DFT results

## AgI (Cmcm, orthorhombic)
PBEsol results
volume per atom: 26.5 Å^3/atom
measured: AgI (P6mm): volume 34.45 Å³/atom (diffraction)

## Sn<sub>3</sub>TeSe<sub>5</sub> (P31m, trigonal)
PET-MAD-S 1.6 (machine-learned potential) results
volume per atom: 29.1 Å^3/atom

## Ga<sub>3</sub>Al<sub>2</sub>As<sub>3</sub>Sb<sub>2</sub> (I-4m2, tetragonal), P = 6 GPa
CHGNet 0.3.0+D3(BJ) (machine-learned potential) results
remark: doubtful: it relaxed to a cell whose proportions differ from the given one's by over 8%
volume per atom: 22.9 Å^3/atom

## Al<sub>2</sub>SeTe<sub>2</sub> (R-3m, rhombohedral)
PBE+D3(BJ) results
volume per atom: 24.6 Å^3/atom